DFT results

According to PBEsol, SnSi3 (P3m1, No. 156) has a K0 of 74 GPa.
According to PBE, palladium (at 8 GPa) has a K0 of 212 GPa. As measured, Pd (fcc, Fm-3m) at ambient pressure has a bulk modulus of 189 GPa.
At the PBEsol level, CaCSe3 (R-3c, No. 167) shows a K0 of 33 GPa.
According to PBEsol, rutile tin dioxide (P4_2/mnm, No. 136) has a K0 of 190 GPa. In experiments on SnO2 (P42/mnm), the bulk modulus is 218 GPa (rutile, K' fixed at 7).
According to PBEsol, W7Ta (P-4m2) has a K0 of 304 GPa.
According to LDA, TiTaCN (P4/mmm) has a K0 of 338 GPa.
At the PET-OMAD-S (machine-learned potential) level, wakefieldite (yttrium orthovanadate) shows a K0 of 133 GPa. Measurements on it find a bulk modulus of 130 GPa (powder, high-pressure X-ray diffraction in nitrogen).
At the PET-OMAD-S (machine-learned potential) level, PbTa2O6 (P-31m) shows a K0 of 98 GPa.